Simulation summary

hybrid DFT (HSE06) predicts that a γ-Bi$_2$MoO$_6$(110) slab (outermost layer O, subsurface BiO$_2$, from the bulk band edges) has a VBM depth below vacuum of 7.0 eV. DFT (r2SCAN) gives a single arsenic impurity atom in Co$_2$MnAl (space group Fm$\bar{3}$m) (remark: it replaces Al; with a chemical potential of -1.0 eV for the replaced atom) a solution energy referenced to the solute's elemental chemical potential of -1.04 eV. DFT (r2SCAN) predicts that the (100) surface of Y2HfIr3 (space group P4/mmm) (ending in half a plane of Ir over Y2Hf) has an azimuthally averaged tensile surface stress of 0.9 N/m. DFT (r2SCAN) predicts that the Ba–Si antisite pair in BaSiN$_2$ (space group Cmce) (charge: 0) (remark: ends as another defect, in which an exchanged atom lies far from the site that it was given) has a swap energy ΔE$_{swap}$ for two nearby atoms of 9.39 eV. DFT (r2SCAN) gives a CaMg$_4$Sn$_2$(100) slab (space group P4$_2$/mnm) (outermost layer a half layer of Ca, subsurface Mg) a surface energy γ of 0.8 J/m2. r²SCAN with HSE06 band edges gives the point defect H$_{i}$ in M'-type lutetium orthotantalate (in the growth that favours it most) a defect formation energy of the +1 charge state for E$_F$ at the valence band edge of -1.95 eV and a defect formation energy of the -1 charge state for E$_F$ at the valence band edge of 6.22 eV. DFT (r2SCAN) predicts that a Pt$_5$AgSi(101) slab (space group P4/mmm) (outermost layer Pt, subsurface Pt and AgSi) has a vacuum work function of 5.0 eV. r²SCAN with HSE06 band edges predicts that RbTiO(PO$_4$) (RTP) (space group Pna2$_1$) (remark: only lower bounds) has an n-type doping limit below the CBM of -0.27 eV. r²SCAN+rVV10 gives a statistically disordered mixed crystal of CdSi$_{0.625}$Ge$_{0.375}$As$_2$ (space group I$\bar{4}$2d) a mean atomic volume of 24 Å³/atom. As measured, Ti (P63/mmc) has a mean surface energy of 1.7 J/m². DFT (r2SCAN) predicts that the (0001) surface of α-Ti (space group P63/mmc) (ending in Ti over Ti) has a surface energy γ of 2.2 J/m2. DFT (r2SCAN) predicts that a statistically disordered mixed crystal of Cu$_2$Cd$_{0.75}$Zn$_{0.25}$GeS$_4$ (space group Pmn2$_1$) has an average Cd–S nearest-neighbor distance of 2.54 Å and an average Zn–S nearest-neighbor distance of 2.37 Å. DFT (r2SCAN) gives a La$_2$NiAl$_4$Ge$_2$(001) slab (space group I4/mmm) (outermost layer La, subsurface Ge) a vacuum work function of 2.1 eV. hybrid DFT (HSE06) gives F on O's site in C2H6O2 (space group P212121) (site 4a at 0.23 0.51 0.65) a (+1/-1) defect level above the top of the valence band of 3.28 eV and a (+1/-1) defect level below the bottom of the conduction band of 4.15 eV. hybrid DFT (HSE06) gives the point defect Se$_{Si}$ in SiSe$_2$ (silicon(IV) selenide) (space group I$\bar{4}$2d) a (-1/-2) defect level above the top of the valence band of 2.40 eV and a (-1/-2) defect level below the bottom of the conduction band of 0.88 eV. hybrid DFT (HSE06) gives a Sr$_6$Rh$_5$O$_{15}$(10$\bar{1}$1) slab (space group R32) (outermost layer a half layer of O, subsurface O, from the bulk band edges) an electron affinity of 4.1 eV. Experiment gives Sn2S3 (Pnma) an ionisation energy of 4.66 eV (single crystal, XPS valence band edge and secondary electron cutoff). r²SCAN+rVV10 predicts that the (100) surface of Sn$_2$S$_3$ (ditin trisulfide) (space group P2$_1$/m) (outermost layer S, subsurface SnS, from the bulk band edges) has a VBM depth below vacuum of 5.3 eV. hybrid DFT (HSE06) gives V(CN$_2$)F (space group Cmcm) a calculated electronic band gap of a single layer of 2.65 eV. DFT (r2SCAN) gives Sr$_3$CaIrO$_6$ (space group R$\bar{3}$c) a NN Ir–O separation of 2.04 Å, a NN Ca–O separation of 2.34 Å and a NN Sr–O separation of 2.54 Å. hybrid DFT (HSE06) predicts that the (114) surface of α-HgI2 (space group P42/nmc) (ending in I over Hg, from the bulk band edges) has an electron affinity of 4.8 eV. r²SCAN with HSE06 band edges gives Sn vacancy in Cd2SnGeP4 (space group I-4) (in the growth that favours it most) (remark: further charges may be stable) a defect formation energy E^f for a mid-gap Fermi level of 1.88 eV. r²SCAN+rVV10 predicts that an anti-K2NiF4-type K$_4$OBr$_2$(110) slab (outermost layer a half layer of K, subsurface K$_2$OBr$_2$) has a change in distance of the outermost K atoms from the slab midplane on relaxation of -0.35 Å. r²SCAN with HSE06 band edges gives Bi vacancy in Ca2BiVO6 (space group Cmc21) (in the growth that favours it most) a defect formation energy E^f for a mid-gap Fermi level of 3.12 eV. r²SCAN with HSE06 band edges gives the point defect Va$_{Ga}$ in ordered In$_{0.125}$Ga$_{0.875}$N (space group Cm) (site 2a at 0.09 0 0.67) (remark: further charges may be stable) a (+3/+1) defect level above the top of the valence band of 0.72 eV, a (+3/+1) defect level below the bottom of the conduction band of 1.97 eV, a (+1/-1) defect level above the top of the valence band of 1.06 eV, a (+1/-1) defect level below the bottom of the conduction band of 1.64 eV, a (-2/-3) defect level above the top of the valence band of 2.16 eV and a (-2/-3) defect level below the bottom of the conduction band of 0.54 eV. DFT (r2SCAN) gives the (210) surface of AgNbO3 (space group Pm-3m) (ending in half a plane of AgO over NbO2) an energy of occupied surface states above the valence band maximum of 0.35 eV and an azimuthally averaged tensile surface stress of -0.1 N/m. r²SCAN+rVV10 with HSE06 band edges gives the point defect Ni$_{Si}$ in ordered SiSe$_{0.5}$S$_{1.5}$ (space group Cm) a spectral width of the emission at T = 300 K (h⁺ capture, initial q = -2) of 0.30 eV. r²SCAN with HSE06 band edges gives interstitial Li in LiTa3O8 (space group C2/c) (remark: further charges may be stable) a (+1/0) defect level above the top of the valence band of 4.57 eV and a (+1/0) defect level below the bottom of the conduction band of 0.37 eV. DFT (r2SCAN) gives the (100) surface of Y3Zn3Al2 (space group Cmcm) (ending in Y3Zn3Al2 over Y3Zn3Al2) a surface energy γ of 1.3 J/m2. r²SCAN with HSE06 band edges predicts that interstitial O in TiSn3O8 (space group Immm) (remark: further charges may be stable) has a spectral width of the emission at T = 300 K (h⁺ capture, initial q = -2) of 0.70 eV. r²SCAN with HSE06 band edges predicts that the point defect Lu$_{i}$ in lutetium aluminum garnet (Lu$_3$Al$_5$O$_{12}$) (remark: further charges may be stable) has a no-phonon line energy for hole trapping by the defect in charge state +2 of 4.85 eV, a Franck-Condon shift d$_{FC}$ for capture of a hole by a center of charge +2 of 1.22 eV, an emission peak energy for radiative hole capture in charge state +2 of 3.63 eV and a spectral width of the emission at T = 300 K (h⁺ capture, initial q = +2) of 0.71 eV. DFT (r2SCAN) predicts that the (110) surface of Sr4Ir6O19 (space group I23) (ending in SrO (out of SrO2) over IrO2) has a vacuum work function of 5.4 eV. DFT (r2SCAN) predicts that the F$_{O}$–Sr$_{Hf}$ pair in ferroelectric orthorhombic hafnium(IV) oxide has a lowest energy found at a separation of 3.26 Å relative to the nearest-neighbor pair (charge state -1) of 0.57 eV, a lowest energy found at a separation of 3.52 Å relative to the nearest-neighbor pair (charge state -1) of 0.50 eV, a lowest energy found at a separation of 4.02 Å relative to the nearest-neighbor pair (charge state -1) of 0.52 eV, a lowest energy found at a separation of 4.34 Å relative to the nearest-neighbor pair (charge state -1) of 0.35 eV, a lowest energy found at a separation of 4.46 Å relative to the nearest-neighbor pair (charge state -1) of 0.48 eV and a lowest energy found at a separation of 4.75 Å relative to the nearest-neighbor pair (charge state -1) of 0.49 eV. r²SCAN+rVV10 predicts that a neutral H vacancy in C12H11CdCl2N5O3 (space group P-1) (site 2i at 0.26 0.92 0.01, H-rich) has an unrelaxed defect formation energy of 2.47 eV and a net moment change of 1 Bohr magnetons.